Calculated properties

Compound, Symmetry, Case, Theory, Result, expt.
hcp copper, P6_3/mmc, (0001) facet, r²SCAN, work function 4.87 eV, Cu (Fm-3m): work function 4.8 eV (photoelectric)
intermetallic MnAg3In2, P-3m1, (01-12) facet, r²SCAN, γ_surf 0.72 J/m2, -
Gd3HfO5N, Cmc21, -, HSE06, calculated bandgap 3.13 eV, -
Heusler Ru2TaAl, Fm-3m, (100) surface, r²SCAN, γ_surf 3.35 J/m2, -
RbZn4As3, P4/mmm, -, HSE06, calculated bandgap 0.72 eV, "band gap 0.58 eV (polycrystal, Arrhenius fit of intrinsic resistivity above 595 K)"
thallium silver iodide Tl3AgI4, Pmmn, -, r2SCAN+rVV10, magnetic moment per atom 0.00 Bohr magnetons per atom, -
WSi2P2, P6_3/mmc, (10-13) facet, r²SCAN, γ_surf 1.22 J/m2, -
tantalum indium carbide Ta3In2C2, R-3m, -, r²SCAN, magnetic moment per atom 0.00 Bohr magnetons per atom, -